| formula | symmetry | observed | method | result |
|---|---|---|---|---|
| Mg2RhPdSb2 | P-4m2, no. 115 | - | r2SCAN, for the best-conducting or the mean polarisation | energy of the first plasmon for the polarisation of highest conductivity or averaged over polarisations 2.40 eV |
| RhPb4 | I422, no. 97 | - | r2SCAN meta-GGA | volume per atom 26.5 A^3/atom |
| Li2BaCdAs2 | P3m1 | - | r2SCAN meta-GGA | volume per atom 22.9 A^3/atom |
| Fe3Ge | Pm-3m | ordered moment 2.2 μB (for Fe, magnetization and Mossbauer spectroscopy), net moment 1.65 μB/atom (by magnetisation measurements) | r2SCAN meta-GGA | site magnetic moment (max.) 2.73 μB; saturation magnetization 1.85 T; Fermi-level spin polarization magnitude 19 %; energetic preference for ferromagnetism over the lowest-lying alternative ordering 157 meV per magnetic atom |
| ZrPtSi | F-43m, no. 216 | - | DFT (PBEsol) | αK_T (PBEsol, 300 K) 3.21 MPa/K; magnitude of (∂P/∂T)_V at 300 K from PBEsol 3.21 MPa/K |
| YI3 (yttrium triiodide) | R-3, no. 148 | - | r2SCAN+rVV10 | ε(0) 6.7 |
| LiVO2 | I41/amd | - | r2SCAN+U | ΔHf -2.48 eV/atom |
| Hf5SbTe4 | Amm2, no. 38 | - | rev-vdW-DF2 | net magnetic moment μ 0.00 μB/atom |
| Ta2MoH2 | Imm2, no. 44 | - | r2SCAN meta-GGA | ΔHf -0.15 eV/atom |
| CaGa2Te4 | I422, no. 97 | - | r2SCAN meta-GGA | volume per atom 31.7 A^3/atom |
| IrP (iridium monophosphide) | P21/c, no. 14 | - | DFT (PBEsol) | density ρ 12.99 g/cm^3; total density of states (TDOS) at EF 0.28 per eV per atom |
| LiPb3BiO5 | Cm, no. 8 | - | HSE06, of the electrons alone, at long wavelengths | refractive index anisotropy (Δn) 0.235; refr. index 2.100 |
| TlWO2F3 | P21, no. 4 | - | r2SCAN meta-GGA | density ρ 6.86 g/cm^3; cohesive energy 5.09 eV/atom |
| kyawthuite (bismuth antimonate) | C2/c, no. 15 | - | r2SCAN, averaged at 300 K | average hole effective mass 2.52 m₀ |
| LiBiSe2 | Fd-3m, no. 227 | - | G0W0@r2SCAN (with r2SCAN's spin-orbit coupling added) | minimum vertical band gap from one-shot GW with spin-orbit coupling 1.93 eV; calculated Eg,dir − Eg (G0W0+SOC) 0.37 eV |
| RbB2F7 | P1, no. 1 | - | r2SCAN meta-GGA | ε(0) 4.5 |
| SrTa4O11 | P6322, no. 182 | - | r2SCAN meta-GGA | high-frequency dielectric constant 4.78; lowest optical phonon frequency ω_opt(Γ) 64 cm^-1; highest zone-centre vibrational frequency including the LO shift 904 cm^-1; mean polar phonon frequency 153 cm^-1 |
| Y8C3I9 | C2/m, no. 12 | - | a sum over the Fermi surface (r2SCAN on LDA's structure, without spin-orbit coupling) | resistivity–mean free path product along the least favorable axis 688.7 10⁻¹⁶ Ω m²; spin polarization of the current (negative for minority spin) 0.0 % |
| V3PN | Cmcm | - | r2SCAN+rVV10, for the best-conducting or the mean polarisation | energy of the first plasmon for the polarisation of highest conductivity or averaged over polarisations 22.40 eV |
| NiSi3P4 | I-42m, no. 121 | volume 17.22 Å³/atom (diffraction) | a learned potential, at 300 K with vibrations, on a structure that the potential relaxed and DFT didn't | finite-temperature volume V at 300 K (MLIP, vibrations included) 17.27 A^3/atom |
| BaOs2P2 | I4/mmm, no. 139 | - | r2SCAN meta-GGA | volume per atom 20.1 A^3/atom |
| Ge3Sb2Te5I2 | P-3m1, no. 164 | - | r2SCAN+D4 | calculated bandgap 0.74 eV |
| double perovskite Ba2CaTeO6 | - | - | Boltzmann equation in r2SCAN | r2SCAN coherence fraction κC/(κP + κC) at 300 K 7 %; directionally averaged lattice thermal conductivity κL at 300 K from the r2SCAN phonon BTE 2.99 W/m-K; max/min LTC anisotropy at 300 K (DFT-r2SCAN + BTE) 1.00; minimum principal component of κph(300 K) from the BTE at the r²SCAN level 2.99 W/m-K; mode-averaged phonon linewidth normalized by frequency at 300 K with the r2SCAN meta-GGA 3.0 % |
| K2LiAlP2 | Ibam | - | r2SCAN+rVV10 | ΔHf -0.80 eV/atom |